With PET-OMat-S (machine-learned potential), we obtain for RbVS2O8 in C2/m a volume of 15 Å^3/atom. Calculations on Ag$_{2}$HgSnS$_{2}$Se$_{2}$ in Cm, no. 8 with r2SCAN yield a density of 5.958 g/cm³, an average nearest-neighbor distance of 2.508 Å, a cell length a of 12.12 Å, a cell parameter along the b axis of 8.341 Å, a lattice parameter c of 8.346 Å and an interaxial angle β in the conventional cell of 90.19 degrees. With PET-OMAD-S (machine-learned potential), we obtain for TiSSe in C2, no. 5 (ordered variant in C2) a total energy with respect to the I212121-ordered phase of 0.835 meV atom⁻¹. With PET-OMAD-S (machine-learned potential), we obtain for V$_{2}$CrFe in Fm-3m, no. 225 ([110], [001] shear strain component = +3%) an energy difference ΔE with respect to the unstrained lattice of 2.458 meV atom⁻¹ and a σ$_{shear}$ of 2.274 GPa. Calculations on rock-salt titanium monocarbide with MEAM (force field) yield a polycrystalline shear modulus in the Voigt-Reuss-Hill approximation of 156.8 GPa, an aggregate Young's modulus Y (VRH) of 387.1 GPa, a second-order elastic constant C$_{11}$ of 524.3 GPa, a second-order elastic constant C$_{12}$ of 101.9 GPa, a second-order elastic constant C$_{44}$ of 128.3 GPa and a Poisson's ratio (Hill) of 0.234. Experimentally, TiC (Fm-3m) has a shear modulus of 182 GPa (isotropic average of measured elastic constants), a Young's modulus of 450 GPa (fcc), a C11 of 515 GPa, a C12 of 113 GPa (cubic, single crystal, 298 K), a C44 of 175 GPa (NaCl structure) and a Poisson's ratio of 0.17 (sound velocity). With PBEsol, we obtain for InNbP$_{2}$O$_{8}$ in C2/m, no. 12 (pressure: 3 GPa) (remark: doubtful: the result may have an error that comes from the set-up or the analysis) a spectral reflectance at 589 nm of 11.19 %, a refractive index at a wavelength of 589 nm of 1.862 and an extinction coefficient k at 589 nm of 0.443. With r2SCAN+rVV10, we obtain for Mo$_{3}$WTe$_{8}$ in Imm2, no. 44 ((010) in-plane biaxial strain of +0.75%) a cell length a of 3.573 Å, a cell parameter along the b axis of 28.30 Å, a lattice parameter c of 6.189 Å, a density of 7.919 g/cm³, an average nearest-neighbor distance of 2.729 Å and a minimum distance from Te to its nearest neighbors of 2.728 Å. With PBEsol, we obtain for Cs$_{2}$KTiF$_{6}$ in Fm-3m, no. 225 a volume of 18 Å^3/atom. Experiment gives Cs2KTiF6 (Fm-3m) a volume of 18.93 Å³/atom (diffraction).